DFT results

TiW2GeSi5 (I4mm), +1% (001) biaxial strain; PBE; density of states within about 0.2 eV of the Fermi level 0.242 states/eV per atom
AuIn2Sb (F-43m), at the lattice parameters of Li2AuSb; r2SCAN; density of states within about 0.2 eV of the Fermi level 0.421 states/eV per atom; mean Fermi velocity 9.673 10⁵ m/s
BiCu (P63/mmc), [1-100] axis strained uniaxially by +3.6%; r2SCAN; density of states within about 0.2 eV of the Fermi level 0.401 states/eV per atom; mean Fermi velocity 8.641 10⁵ m/s; energy relative to the unstrained cell 5.880 meV/atom; uniaxial stress, positive in tension 2.595 GPa
Se (C2/m), at p = 3 GPa; r2SCAN (remark: doubtful: the k-mesh, or the interpolation on it, may be too coarse); density of states within about 0.2 eV of the Fermi level 0.089 states/eV per atom
AlPt4Ti (F-43m); r²SCAN+rVV10; density of states within about 0.2 eV of the Fermi level 0.701 states/eV per atom
rock-salt TiN (Fm-3m), -1% uniaxial strain along [110]; r2SCAN; density of states within about 0.2 eV of the Fermi level 0.411 states/eV per atom; mean Fermi velocity 7.217 10⁵ m/s; energy relative to the unstrained cell 1.451 meV/atom; uniaxial stress, positive in tension -4.793 GPa
Ba2ZrNbO6 (P4/mmm), +2% uniaxial strain along [100]; r²SCAN+SOC; density of states within about 0.2 eV of the Fermi level 0.236 states/eV per atom
Bi2Mn2Ba (I4/mmm); WC (remark: not the ground state); density of states within about 0.2 eV of the Fermi level 0.938 states/eV per atom; spin polarisation near the Fermi level -45.81 %; largest spin moment on one atom 3.548 μB [expt.: ordered moment 3.83 μB (for Mn, at 4 K, by neutron diffraction, on a single crystal)]
WTaCN (Pmn21); r2SCAN; density of states within about 0.2 eV of the Fermi level 0.074 states/eV per atom
TiSi (Cmmm); LDA (VWN); density of states within about 0.2 eV of the Fermi level 0.602 states/eV per atom
ReMoS2Te2 (P3m1); optB88-vdW; density of states within about 0.2 eV of the Fermi level 0.443 states/eV per atom
WNbS2Te2, freestanding sheet; MS2; density of states within about 0.2 eV of the Fermi level 0.634 states/eV per atom
Fe3Pt (R-3m); LDA; density of states within about 0.2 eV of the Fermi level 0.933 states/eV per atom; mean Fermi velocity 3.529 10⁵ m/s; spin polarisation near the Fermi level -33.50 %; largest spin moment on one atom 2.568 μB [expt.: Fe3Pt (Pm-3m): ordered moment 2.7 μB (for Fe)]
CuTi (P63/mmc); r2SCAN; density of states within about 0.2 eV of the Fermi level 0.956 states/eV per atom; mean Fermi velocity 2.242 10⁵ m/s; spin polarisation near the Fermi level -32.51 %; largest spin moment on one atom 0.742 μB
L10 FeNi, +0.5% (001) biaxial strain; WC; density of states within about 0.2 eV of the Fermi level 0.652 states/eV per atom; mean Fermi velocity 4.426 10⁵ m/s; spin polarisation near the Fermi level -43.84 %; largest spin moment on one atom 2.622 μB [expt.: unstrained Fe0.5Ni0.5 (alloy, Fm-3m): ordered moment 2.54 μB (single crystal, for Fe, 300 K, disordered, neutron scattering)]
Ge4As2BrI (Cm); rSCAN (remark: doubtful); density of states within about 0.2 eV of the Fermi level 0.030 states/eV per atom